Calculated properties

1. V<sub>5</sub>GaC<sub>2</sub> [P6<sub>3</sub>/mmc]: r2SCAN volume 12 Å³ per atom
2. PdAl<sub>2</sub> [Fm-3m]: r2SCAN volume 17 Å³ per atom
3. Hf<sub>3</sub>Tc<sub>2</sub>Pt [P4/mmm]: r2SCAN volume 17 Å³ per atom
4. Si<sub>53</sub>C [F-43m]: HSE06 volume 20 Å³ per atom
5. Fe<sub>4</sub>Rh<sub>3</sub> [C2/m]: r2SCAN volume 13 Å³ per atom
6. GdPd2Al3 [P6/mmm]: r2SCAN volume 18 Å³ per atom; vs experiment: volume = 17.60 Å³/atom (diffraction)
7. beta-NaFeO2-type CdGeN<sub>2</sub>: r2SCAN+rVV10 volume 13 Å³ per atom
8. VSbO5 [C2/c]: r2SCAN+U volume 14 Å³ per atom
9. ErBi<sub>3</sub>O<sub>6</sub> [R-3]: r2SCAN volume 17 Å³ per atom
10. Ti<sub>6</sub>CN<sub>5</sub> [C2/m]: r2SCAN volume 10 Å³ per atom
11. Ba<sub>2</sub>TiO<sub>4</sub> [I4/mmm]: r2SCAN+rVV10 volume 15 Å³ per atom; vs experiment: Ba2TiO4 (P21/c): volume = 17.65 Å³/atom (diffraction)
12. SrRu<sub>3</sub>O<sub>9</sub> [P2<sub>1</sub>/m]: r2SCAN volume 12 Å³ per atom
13. SrPd<sub>5</sub>Sn<sub>3</sub> [Pnma]: r2SCAN volume 20 Å³ per atom
14. Ti<sub>4</sub>TcMn [Pmmn]: r2SCAN volume 16 Å³ per atom
15. YIn<sub>7</sub>Ga<sub>24</sub>O<sub>48</sub> [Cm]: B3LYP volume 12 Å³ per atom
16. Pr<sub>3</sub>NSe<sub>3</sub> [Pnma]: r2SCAN+rVV10 volume 26 Å³ per atom
17. Ni<sub>5</sub>Pt<sub>2</sub> [C2/m]: r2SCAN volume 12 Å³ per atom
18. Mg4Sn4O11 [P1]: r2SCAN volume 11 Å³ per atom
19. InTe [R3m]: HSE06+D3 volume 34 Å³ per atom; vs experiment: InTe (Fm-3m): volume = 29.22 Å³/atom (diffraction)
20. Na<sub>2</sub>TiOS<sub>2</sub> [P2<sub>1</sub>/c]: r2SCAN volume 20 Å³ per atom
21. alpha-La<sub>2</sub>S<sub>3</sub>: HSE06 volume 25 Å³ per atom; vs experiment: volume = 25.78 Å³/atom (diffraction)
22. orthorhombic KSCN: r2SCAN volume 21 Å³ per atom; vs experiment: volume = 20.93 Å³/atom (diffraction)
23. BiInO<sub>2</sub> [P6<sub>3</sub>/mmc]: r2SCAN+rVV10 volume 17 Å³ per atom
24. EuGdPd<sub>2</sub>P<sub>2</sub> [P6<sub>3</sub>/mmc]: r2SCAN volume 20 Å³ per atom